{"formula": "hcp silver", "sg": "P63/mmc", "xc": "DFT (r2SCAN)", "volume [Å³/atom]": 17.3, "experiment": "volume 17.81 Å³/atom (diffraction)"}